{"compound": "rock-salt TiC", "system": "(001)-oriented surface, slab thickness = 10.7 Å", "method": "PBEsol", "E_vac − EF [eV]": 4.70, "experimental value": "work function 3.8 eV ((001) face, experiment quoted from Oshima et al.)"}
{"compound": "epsilon-TaN", "space_group": "No. 189", "method": "r2SCAN", "N(E) within ~0.2 eV of EF [states/eV per atom]": 0.086}